DFT results

PBE+D3(BJ) run on AuAlPCl [R3m] finished: theoretical density = 6.255 g/cc, average nearest-neighbor distance ⟨dNN⟩ = 2.505 angstrom, lattice parameter a = 3.670 angstrom, length of lattice vector c = 19.83 angstrom, mean bond length between the Cl site and its 3 nearest neighbours = 2.668 angstrom
DFT-PBEsol run on Ag2NiGeO4 [Pmm2], +2% biaxial strain in the (001) plane finished: magnetic moment per atom = 0.08 Bohr magnetons per atom
PET-OMat-S+D3(BJ) (machine-learned potential) run on MgZn2O3 [P3m1], +3% biaxial strain in the (10-10) plane finished: E(ε) − E(0) = 12.22 meV per atom, average in-plane normal stress (+ tensile, − compressive) = 5.404 GPa
SCAN run on Sr2TiMnO6 [P4/mmm], +1.6% biaxial strain in the (001) plane, other dimensions held (remark: not the ground state) finished: maximum site-projected spin moment = 2.645 μB
vdW-DF-cx run on Co2NiAl6 [P-3m1], on the lattice of Co2NiSi6 finished: calculated energy band gap = 0.00 eV
DFT-PBE run on AgCuAs2S2 [Pmn21], +0.5% biaxial strain in the (001) plane finished: cell volume per atom = 22.0 A^3/atom
MACE-MPA-0 (machine-learned potential) run on Zr3O [P6322], -1% uniaxial strain along [11-20] finished: E(ε) − E(0) = 0.862 meV per atom, stress along the uniaxial loading direction (positive for tension) = -1.484 GPa
SevenNet-l3i5 (machine-learned potential) run on Al2NP [P3m1], +1% biaxial strain in the (0001) plane, other dimensions held finished: E(ε) − E(0) = 2.160 meV per atom, average in-plane normal stress (+ tensile, − compressive) = 2.284 GPa
DFT-PBEsol run on FeVO3 [R3c] (remark: doubtful: the average over energy may be far from the value at the Fermi level itself, and can even change the other way) finished: density of states within about 0.2 eV of the Fermi energy = 0.535 states/eV per atom
HSE06@PBE run on sodium bromide (NaBr) [Pm-3m] finished: calculated lowest direct band-gap energy E_dir = 4.548 eV; vs experimental value: NaBr (Fm-3m): band gap 7.1 eV
DFT-PBEsol run on tetragonal perovskite lead titanium oxide, +1% biaxial strain in the (001) plane finished: calculated lowest direct band-gap energy E_dir = 2.880 eV
vdW-DF2 run on cadmium(II) iodide (CdI2), 2D sheet finished: lowest zone-center optical phonon frequency (negative if imaginary) = 42.20 1/cm
RPBE run on MgZn3O4 [Pmn21] finished: calculated energy band gap = 1.24 eV; vs experimental value: MgZn3O4 (alloy, P63mc): band gap 3.83 eV (film, optical absorption)
DFT-PBEsol run on TlBi [R-3m] finished: density of states within about 0.2 eV of the Fermi energy = 0.597 states/eV per atom
DFT-PBE run on TiPbCSn [P3m1] finished: cell volume per atom = 21.8 A^3/atom
DFT-PBEsol run on Cd2SnS3 [P-3m1] finished: cell volume per atom = 21.0 A^3/atom
rev-vdW-DF2 run on WTiS3Se [P3m1] finished: cell volume per atom = 18.9 A^3/atom
PET-OMat-S (machine-learned potential) run on Ce3In [Pm-3m], +0.75% biaxial strain in the (110) plane finished: E(ε) − E(0) = 0.982 meV per atom, average in-plane normal stress (+ tensile, − compressive) = 0.722 GPa
DFT-r2SCAN run on B2NAs [P-4m2], +1% biaxial strain in the (110) plane finished: lattice parameter a = 2.999 angstrom, length of lattice vector c = 4.322 angstrom, theoretical density = 4.723 g/cc, average nearest-neighbor distance ⟨dNN⟩ = 1.793 angstrom, distance from arsenic to the closest atom in its first coordination shell = 1.986 angstrom, longest center-to-vertex distance in the As coordination polyhedron = 1.986 angstrom
DFT-PBE run on Hf2Zr3O10 [R-3m] finished: hole conductivity effective mass (directional harmonic mean) = 0.728 m0
DFT-r2SCAN run on NbAl [I41/amd] finished: calculated energy band gap = 0.00 eV
DFT-PBE run on CdZnSe2 [I-42d] finished: cell volume per atom = 26.5 A^3/atom
DFT-PBEsol run on octalithium stannate (Li8SnO6) [P63cm] finished: stiffness matrix element C13 = 43.69 GPa, stiffness matrix element C33 = 127.3 GPa, stiffness matrix element C44 = 52.51 GPa, ν_VRH = 0.256, vL (polycrystal) = 6.590 km s⁻¹, S-wave velocity of the polycrystalline material = 3.776 km s⁻¹
DFT-r2SCAN run on PtAgCuAl [Pmmm], +0.8% uniaxial strain along [010] finished: density of states within about 0.2 eV of the Fermi energy = 0.336 states/eV per atom, average Fermi velocity = 7.864 10⁵ m/s, E(ε) − E(0) = 0.035 meV per atom, stress along the uniaxial loading direction (positive for tension) = 0.564 GPa